First-principles data

NaAlSe2 (space group I4/mcm) by PET-MAD-S 1.6 (machine-learned potential) → volume 23.1 A^3/atom [measured: NaAlSe2 (C2/c): volume = 24.88 Å³/atom (diffraction)]
Fe2Si (space group P-3m1), spins ferromagnetic by LDA → volume 10.1 A^3/atom
TiHf4S5Se5 (space group No. 156), -1% (0001) biaxial strain by rVV10 → volume 23.3 A^3/atom
SrBa2Ag3AsSb2 (space group No. 38) by PBEsol → volume 27.1 A^3/atom
Ni6PtPd (space group No. 187), spin-unpolarized by PBEsol → volume 11.5 A^3/atom
Ti2WTa3C6 (space group No. 164), ε_[11-20] = -1%, uniaxial by r²SCAN → volume 10.6 A^3/atom
HgCu2SiSeTe3 (space group No. 8), +2% (100) biaxial strain by MACE-MPA-0 (machine-learned potential) → volume 28.4 A^3/atom
Y2Co2O5 (space group P42/m) by PET-OMat-S (machine-learned potential) → volume 11.8 A^3/atom
Cd3Ir4Si (space group No. 139) by r²SCAN → volume 15.6 A^3/atom
Ru2Mo3V4 (space group No. 164) by PET-OMAD-S (machine-learned potential) → volume 13.7 A^3/atom
AlNiSc2O6 (space group No. 146) by PBEsol → volume 9.9 A^3/atom
NbSn4S6Se4 (space group P3m1) by BEEF-vdW → volume 26.1 A^3/atom
RbCaCl3 (rubidium calcium chloride) (space group No. 127) by PBEsol → volume 29.2 A^3/atom
GeSe (germanium selenide) (space group No. 194), +1.2% (10-10) biaxial strain by HISS → volume 22.8 A^3/atom [measured: unstrained GeSe (Pnma): volume = 22.57 Å³/atom (diffraction)]
B20 cobalt monosilicide (space group No. 198), ε_[111] = +2%, uniaxial by GFN1-xTB (tight binding) → volume 11.6 A^3/atom
Ti3Ru (space group Fm-3m), at 2.5 GPa by r²SCAN → volume 15.5 A^3/atom
InCs2I5 (space group No. 123) by PBEsol → volume 48.9 A^3/atom
Pd2SeS3 (space group P21), -2.4% biaxial strain in the (001) plane by r²SCAN+rVV10 → volume 19.7 A^3/atom
Ta2BaK2O7 (space group No. 139) by HSE06 → volume 14.7 A^3/atom
InPtTi (space group No. 189) by PBEsol → volume 17.3 A^3/atom
Al5BNP3As2 (space group Pm), +2% biaxial strain in the (100) plane by HSE06 → volume 18.1 A^3/atom
Hg2Zn3S4Se (space group No. 119) by PBEsol → volume 22.2 A^3/atom
TaP (tantalum phosphide) (space group No. 109) by HISS+SOC → volume 15.4 A^3/atom
Ru4Ni5 (space group I4/mmm) by GAM → volume 12.2 A^3/atom